Computed values

MEAM (force field) gives V2Ni intermetallic [Fm-3m, No. 225] (at 3 GPa) a volume per atom of 15.4 Å³/atom.
Measurements on unstrained Ba2CaWO6 (I4/m) find a volume of 14.81 Å³/atom (diffraction). PET-OMAD-S (machine-learned potential) gives barium calcium tungsten oxide [I4/m, No. 87] (-3% equibiaxial strain in (110)) a volume per atom of 14.0 Å³/atom.
DFT-r2SCAN predicts that In6P2As3Sb [P3m1, No. 156] (+2% equibiaxial strain in (0001)) has a volume per atom of 23.6 Å³/atom.
DFT-PBEsol predicts that H-phase Ti2AlN (-0.5% equibiaxial strain in (10-10)) has a volume per atom of 12.8 Å³/atom.